Compound, Space group, Case, Method, Remark, Result, experiment
Sn3H, -, "free-standing 2D crystal, outermost H replaced by Cl", HSE06, -, WF 6.50 eV, -
rhombohedral NbTaCN, "R3m, rhombohedral", "neutral boron at an interstitial site, 28-atom supercell", LDA, -, density of states within about 0.4 eV of the Fermi energy 0.312 states/eV per atom, -
(010) monoclinic Al2LiNaO4 surface, "C2/m, monoclinic", 7.1 Å thin film, PBE, doubtful: it includes the strain energy of another functional's geometry, E_surf 1.63 J m⁻², -
monoclinic Mo2SSe2Te, "P2_1/m, monoclinic", "free-standing 2D crystal, 1L", r2SCAN+D3(BJ), doubtful, electron affinity χ 3.82 eV, -
(110) cubic lithium iodide surface, "Fm-3m, cubic", 12.8 Å thin film, PBEsol, -, electron affinity χ 2.07 eV, LiI (Fm-3m): electron affinity = 1.4 eV
(100) tetragonal STO surface, -, 11.1 Å thin film, r2SCAN, -, ionisation energy 6.48 eV, "SrTiO3 (cubic perovskite, Pm-3m): ionisation energy = 7.5 eV ((001) face, photoelectron spectroscopy)"
TiTaC2, R-3m, "(11-20) surface, 9.3 Å film", rev-vdW-DF2, -, calculated energy band gap 0.00 eV, -
tetragonal ordered CsBr0.5I0.5, "P4/mmm, tetragonal", -, MACE-MPA-0 (machine-learned potential), without LO-TO splitting, ω_max(Γ) 83 cm^-1, -
Cd3CoSe3S, Amm2, -, optB88-vdW, doubtful: it includes the strain energy of another functional's geometry, excess enthalpy over a mechanical mixture of Amm2 Cd3CoS4 and Amm2 Cd3CoSe4 12.17 meV atom⁻¹, -
rhombohedral ordered MgS0.5Se0.5, "R-3m, rhombohedral", -, HSE03, -, calculated energy band gap 2.59 eV, -
(010) orthorhombic CuBa2O3 surface, "Immm, orthorhombic", 4.1 Å thin film, PBEsol, -, WF 2.96 eV, -
Cd2HgS2Te, P3m1, "Cl substituting for S (next to 3 Cd and 1 Hg), 1 in 8", MACE-MPA-0 (machine-learned potential), -, substitutional energy -0.43 eV, -